{"compound": "Li₅MnPt₆", "space_group": "Immm", "system": "spin-unpolarized", "method": "optPBE-vdW", "remark": "doubtful: it includes the strain energy of another functional's geometry", "total energy relative to the ferromagnetically initialized calculation [meV per Mn atom]": 1095}
{"compound": "Sn₅GeSe₆", "space_group": "C2/m", "method": "MACE-MPA-0 (machine-learned potential)", "frequency of the lowest Γ-point optical mode (negative values denote imaginary frequencies) [cm^-1]": -52.05}
{"compound": "C₁₄H₁₄N₄O₆", "space_group": "P-1", "method": "PET-MAD-S 1.6+D3(BJ) (machine-learned potential)", "remark": "without LO-TO splitting", "highest optical phonon frequency at Γ [cm^-1]": 3462}
{"compound": "Sr₃Ca₅Ni₂S₁₂", "space_group": "R32", "system": "-0.8% (11-20) biaxial strain", "method": "PET-OMAD-S (machine-learned potential)", "average volume per atom [Å3/atom]": 21}
{"compound": "Nb₂WMoSe₈", "space_group": "Pmm2", "method": "SCAN", "DOS within ~0.4 eV of EF [states/eV per atom]": 0.381}
{"compound": "V₁₁Co", "space_group": "Immm", "system": "-1.2% axial strain in the [001] direction", "method": "DFT (PBEsol)", "calculated band gap [eV]": 0.0}
{"compound": "NpSn3", "space_group": "Pm-3m", "system": "+4.5% biaxial strain in the (001) plane", "method": "hybrid DFT (HSE06)", "DOS within ~0.4 eV of EF [states/eV per atom]": 0.529, "max. atomic spin moment ms [μB]": 3.924, "experimental value": "unstrained NpSn3 (Pm-3m): ordered moment 0.28 μB (for Np)"}
{"compound": "auric chloride", "space_group": "P2₁/c", "system": "at a pressure of 1 GPa", "method": "rev-vdW-DF2", "average volume per atom [Å3/atom]": 25, "experimental value": "AuCl3 (P21/c) at ambient pressure: volume 26.81 Å³/atom (diffraction)"}